Simulation summary

Compound	Space group	Theory	Remark	Result	lab value
MnN4H8Cl2	C2/m, No. 12	r2SCAN+rVV10	-	pressure coefficient of the band gap dE_g/dP -73.4 meV/GPa; calculated band-gap deformation potential dE_g/d ln V 2.08 eV; calculated volume deformation potential of the minimum direct band gap 2.11 eV; slope of ln(magnetic moment) vs. ln(volume) 0.02; bulk modulus −V(∂P/∂V) 28.3 GPa	-
Cs2KMn3F12	C2/c, No. 15	r2SCAN+U	-	pressure coefficient of the band gap dE_g/dP -57.4 meV/GPa; calculated band-gap deformation potential dE_g/d ln V 1.77 eV; calculated volume deformation potential of the minimum direct band gap 2.01 eV; slope of ln(magnetic moment) vs. ln(volume) 0.03; bulk modulus −V(∂P/∂V) 30.8 GPa	-
Rb2Li2ThTe4	C2/m	r2SCAN+rVV10	-	pressure coefficient of the band gap dE_g/dP -61.8 meV/GPa; calculated band-gap deformation potential dE_g/d ln V 1.54 eV; calculated volume deformation potential of the minimum direct band gap 1.60 eV; bulk modulus −V(∂P/∂V) 24.9 GPa	-
Rb2AgI3	Pnma	r2SCAN+rVV10	-	pressure coefficient of the band gap dE_g/dP 76.9 meV/GPa; calculated band-gap deformation potential dE_g/d ln V -1.15 eV; calculated volume deformation potential of the minimum direct band gap -1.04 eV; bulk modulus −V(∂P/∂V) 15.0 GPa	-
LiAlSe2	Pna21, No. 33	r²SCAN	-	pressure coefficient of the band gap dE_g/dP 95.5 meV/GPa; calculated band-gap deformation potential dE_g/d ln V -3.80 eV; calculated volume deformation potential of the minimum direct band gap -3.80 eV; bulk modulus −V(∂P/∂V) 39.8 GPa	-
CH7F5N6O2S	P-1, No. 2	r2SCAN+rVV10	-	pressure coefficient of the band gap dE_g/dP -168 meV/GPa; calculated band-gap deformation potential dE_g/d ln V 2.82 eV; calculated volume deformation potential of the minimum direct band gap 2.70 eV; bulk modulus −V(∂P/∂V) 16.7 GPa	-
AgRu(SO4)2	C2/m, No. 12	r²SCAN	-	pressure coefficient of the band gap dE_g/dP 4.5 meV/GPa; calculated band-gap deformation potential dE_g/d ln V -0.18 eV; calculated volume deformation potential of the minimum direct band gap -0.13 eV; slope of ln(magnetic moment) vs. ln(volume) -0.02; bulk modulus −V(∂P/∂V) 40.1 GPa	-
Mg2ZnSnF8	Cmmm, No. 65	r²SCAN	-	pressure coefficient of the band gap dE_g/dP -12.1 meV/GPa; calculated band-gap deformation potential dE_g/d ln V 1.11 eV; calculated volume deformation potential of the minimum direct band gap 1.68 eV; bulk modulus −V(∂P/∂V) 91.4 GPa	-
Ba2Cu2NiF12	P-1, No. 2	r2SCAN+U	-	pressure coefficient of the band gap dE_g/dP -31.1 meV/GPa; calculated band-gap deformation potential dE_g/d ln V 1.85 eV; calculated volume deformation potential of the minimum direct band gap 1.73 eV; slope of ln(magnetic moment) vs. ln(volume) 0.14; bulk modulus −V(∂P/∂V) 59.3 GPa	-
CuAlZrS4	Imma, No. 74	r²SCAN	-	pressure coefficient of the band gap dE_g/dP -26.2 meV/GPa; calculated band-gap deformation potential dE_g/d ln V 2.35 eV; calculated volume deformation potential of the minimum direct band gap 2.35 eV; bulk modulus −V(∂P/∂V) 89.7 GPa	-
C13H13AgN4O3S	P-1	r2SCAN+rVV10	-	pressure coefficient of the band gap dE_g/dP -128 meV/GPa; calculated band-gap deformation potential dE_g/d ln V 1.98 eV; calculated volume deformation potential of the minimum direct band gap 1.83 eV; bulk modulus −V(∂P/∂V) 15.5 GPa	-
inverse spinel CuGa2O4	Imma	r²SCAN	-	pressure coefficient of the band gap dE_g/dP -8.0 meV/GPa; calculated band-gap deformation potential dE_g/d ln V 1.59 eV; calculated volume deformation potential of the minimum direct band gap 1.41 eV; slope of ln(magnetic moment) vs. ln(volume) 0.07; bulk modulus −V(∂P/∂V) 197 GPa	-
BiSbTeSe2	R3m, No. 160	r2SCAN+rVV10	-	pressure coefficient of the band gap dE_g/dP -108 meV/GPa; calculated band-gap deformation potential dE_g/d ln V 3.32 eV; calculated volume deformation potential of the minimum direct band gap 3.32 eV; bulk modulus −V(∂P/∂V) 30.8 GPa	BiSbTeSe2 (alloy, R-3m): bulk modulus 46.5 GPa (high-pressure X-ray diffraction)
BiNbO4	I41/a, No. 88	r²SCAN	-	pressure coefficient of the band gap dE_g/dP -33.2 meV/GPa; calculated band-gap deformation potential dE_g/d ln V 4.08 eV; calculated volume deformation potential of the minimum direct band gap 3.20 eV; bulk modulus −V(∂P/∂V) 123 GPa	-
Co2FeGeO6	R3, No. 146	r2SCAN+U	-	pressure coefficient of the band gap dE_g/dP -6.6 meV/GPa; calculated band-gap deformation potential dE_g/d ln V 1.43 eV; calculated volume deformation potential of the minimum direct band gap 1.48 eV; slope of ln(magnetic moment) vs. ln(volume) 0.39; bulk modulus −V(∂P/∂V) 216 GPa	-
Sr2B2O5	P21/c, No. 14	r²SCAN	-	pressure coefficient of the band gap dE_g/dP 77.9 meV/GPa; calculated band-gap deformation potential dE_g/d ln V -5.65 eV; calculated volume deformation potential of the minimum direct band gap -5.65 eV; bulk modulus −V(∂P/∂V) 72.6 GPa	-
stillwellite-type PrGeBO5	P31, No. 144	r²SCAN	4f levels left out	pressure coefficient of the band gap dE_g/dP 27.5 meV/GPa; calculated band-gap deformation potential dE_g/d ln V -4.05 eV; calculated volume deformation potential of the minimum direct band gap -3.91 eV; bulk modulus −V(∂P/∂V) 147 GPa	-
Hg2OCl	C2/c	r2SCAN+rVV10	-	pressure coefficient of the band gap dE_g/dP -21.4 meV/GPa; calculated band-gap deformation potential dE_g/d ln V 0.35 eV; calculated volume deformation potential of the minimum direct band gap 0.70 eV; bulk modulus −V(∂P/∂V) 16.1 GPa	-
KPrS2	R-3m	r2SCAN+rVV10	4f levels left out	pressure coefficient of the band gap dE_g/dP -43.9 meV/GPa; calculated band-gap deformation potential dE_g/d ln V 1.91 eV; calculated volume deformation potential of the minimum direct band gap 2.07 eV; bulk modulus −V(∂P/∂V) 43.6 GPa	-
Li5NAt2	Immm	r²SCAN	-	pressure coefficient of the band gap dE_g/dP 89.7 meV/GPa; calculated band-gap deformation potential dE_g/d ln V -2.01 eV; calculated volume deformation potential of the minimum direct band gap -2.69 eV; bulk modulus −V(∂P/∂V) 22.4 GPa	-
aluminate sodalite Cd4Al6O12S	-	r²SCAN	-	pressure coefficient of the band gap dE_g/dP 40.2 meV/GPa; calculated band-gap deformation potential dE_g/d ln V -4.36 eV; calculated volume deformation potential of the minimum direct band gap -5.40 eV; bulk modulus −V(∂P/∂V) 109 GPa	-
MnPtO4	P21/c	r2SCAN+U	-	pressure coefficient of the band gap dE_g/dP 14.0 meV/GPa; calculated band-gap deformation potential dE_g/d ln V -3.21 eV; calculated volume deformation potential of the minimum direct band gap -4.21 eV; slope of ln(magnetic moment) vs. ln(volume) 0.59; bulk modulus −V(∂P/∂V) 229 GPa	-
AgBiSnS3	P21/m, No. 11	r2SCAN+rVV10	-	pressure coefficient of the band gap dE_g/dP 41.1 meV/GPa; calculated band-gap deformation potential dE_g/d ln V -0.83 eV; bulk modulus −V(∂P/∂V) 20.2 GPa	-
Sb2Te3	P-3m1	r2SCAN+rVV10	-	pressure coefficient of the band gap dE_g/dP -158 meV/GPa; calculated band-gap deformation potential dE_g/d ln V 4.56 eV; calculated volume deformation potential of the minimum direct band gap 3.53 eV; bulk modulus −V(∂P/∂V) 28.8 GPa	Sb2Te3 (alpha, rhombohedral, R-3m): bulk modulus 36.1 GPa (powder, equation of state from earlier experiments)